Simulation summary

According to r2SCAN meta-GGA, orthorhombic CoWB in Pnma has a net magnetization of 0.00 μB per atom.
According to r2SCAN meta-GGA, the (001) face of beta-K2SO4-type Cs<sub>2</sub>SeO<sub>4</sub> has a VBM depth below vacuum of 5.47 eV.
According to r2SCAN meta-GGA, monoclinic Co<sub>2</sub>Zr<sub>8</sub>N in C2/m has a mass per unit volume of 6.89 g cm⁻³, a ΔE vs. competing phases of 30 meV/atom, a crystal binding energy relative to isolated atoms of 5.90 eV per atom and a D(E<sub>F</sub>) of 0.99 per eV per atom.
According to r2SCAN+rVV10, DyMgSn in I4/mmm (remark: 4f moments left out) has a net magnetization of 0.00 μB per atom.
At the r2SCAN meta-GGA level, the (101) surface of LiSr2GaAs2F2 in P-4m2 (remark: may be polar) shows a surface energy σ of 0.76 J/m2.
According to r2SCAN meta-GGA, orthorhombic Ga<sub>2</sub>Os in Fddd has a computed E<sub>g</sub> of 0.91 eV.
At the r2SCAN meta-GGA level, tetragonal CuNbZr in P4/nmm shows a volume of 17.5 Å^3/atom.
At the DFT (PBEsol) level, cubic SnMnCo<sub>2</sub> in Fm-3m shows a volume of 12.8 Å^3/atom. Experimentally, it has a volume of 13.57 Å³/atom (diffraction).
At the HSE06 hybrid DFT level, cubic Na<sub>2</sub>RbP in Fm-3m shows a computed lowest direct bandgap of 1.70 eV.
According to r2SCAN+U+rVV10, orthorhombic Ag<sub>2</sub>Sr<sub>2</sub>O<sub>5</sub> in Pna2<sub>1</sub> has a computed E<sub>g</sub> of 1.49 eV.
According to r2SCAN meta-GGA, hexagonal TiSb in P6<sub>3</sub>/mmc has a largest atom-resolved magnetic moment of 0.57 μ_B, a saturation magnetisation μ_0M_s of 0.00 T, a magnitude of the spin polarization at the Fermi level of 0.00 % and an energy by which FM order is favored over the best competing order of -8 meV per magnetic atom.
At the r2SCAN+rVV10 level, β-V<sub>2</sub>O<sub>5</sub> in P2<sub>1</sub>/m shows a net magnetization of 0.00 μB per atom.
At the HSE06 hybrid DFT level, monoclinic GaAgTeS in Cc shows a computed lowest direct bandgap of 1.63 eV.
According to the Bethe-Salpeter equation (on r2SCAN's bands), perovskite ScLaO<sub>3</sub> has an E<sub>b</sub>^BSE (lowest singlet exciton) of 0.511 eV, an energy offset ΔE of the lowest optically bright exciton from the lowest singlet state of 5 meV, an energy of the first non-dark singlet exciton relative to the lowest singlet of 5 meV, a first bright exciton's total oscillator strength of 0.36 per nm³, a lowest bright exciton oscillator strength for optimally polarised light of 1.1 per nm³ and an exciton singlet–triplet splitting of 34.0 meV.
According to r2SCAN meta-GGA, YPd2Al in Fm-3m has a net magnetization of 0.00 μB per atom.
At the r2SCAN meta-GGA level, hexagonal AlNiHf in P-62m shows a mass per unit volume of 9.48 g cm⁻³, a ΔE vs. competing phases of -66 meV/atom, a crystal binding energy relative to isolated atoms of 5.54 eV per atom and a D(E<sub>F</sub>) of 0.33 per eV per atom.